Calculated properties

crystal  space group  system  functional  result  lab value
La$_2$IrIn$_8$  P4/mmm  under uniaxial strain of +2% in the [110] direction  PET-MAD-S 1.6 (machine-learned potential)  V/N 25 Å^3/atom  unstrained La2IrIn8 (P4/mmm): volume 24.79 Å³/atom (293 K, diffraction)
Li2CsAsI6  R-3  -  r2SCAN meta-GGA  elastic stiffness constant C$_{13}$ 4.32 GPa; elastic stiffness constant C$_{33}$ 14.37 GPa; elastic stiffness constant C$_{44}$ 3.31 GPa; Voigt-Reuss-Hill Poisson ratio ν$_{VRH}$ 0.270; polycrystalline longitudinal sound velocity 2.165 km s⁻¹; polycrystalline transverse sound velocity 1.216 km s⁻¹  -
carbon dioxide phase III  -  pressurized to 1 GPa  r²SCAN+D4  average electron effective mass 0.72 m₀  -
V2Se  P4/nmm  +2.4% uniaxial strain along [001]  rev-vdW-DF2  calculated band gap 0.0 eV  -
Ni$_7$Pt$_2$  P$\bar{3}$1m  -  DFT (PBEsol)  total magnetic moment per atom 0.5 μB/atom  -
Bi$_2$Sb$_4$O$_8$BrCl  I4/mmm  at the lattice parameters of In$_2$Sb$_4$O$_8$BrCl  evGW@r²SCAN  calculated smallest direct gap 2.629 eV  -
VTa$_5$C$_6$  C2/m  -  DFT (PBEsol)  formation energy -0.6 eV atom⁻¹  -
Cr$_5$B$_3$  I4/mcm  ε$_{biax}$ = -0.75% in the (001) plane  SCAN+rVV10  V/N 9 Å^3/atom  unstrained Cr5B3 (I4/mcm): volume 9.18 Å³/atom (diffraction)
Ag$_2$Al$_2$GeO$_6$  C2/m  -  SevenNet-l3i5 (machine-learned potential)  formation energy -1.8 eV atom⁻¹  -
SiBr$_4$ (tetrabromosilane)  I$\bar{4}$3m  pressurized to 0.5 GPa  DFT-LDA  directionally averaged hole effective mass (harmonic mean) 1.546 m₀  -
Zr$_5$Zn$_2$Al  I4/mmm  -  HSE06 hybrid DFT  V/N 20 Å^3/atom  -
Li$_2$BeSiTe$_4$  P1  -  DFT (PBEsol)  a-axis length 7.252 Å; unit cell dimension b 7.337 Å; c-axis lattice parameter 8.883 Å; ρ$_{calc}$ 4.114 g cm⁻³; mean nearest-neighbour (NN) spacing 2.459 Å  -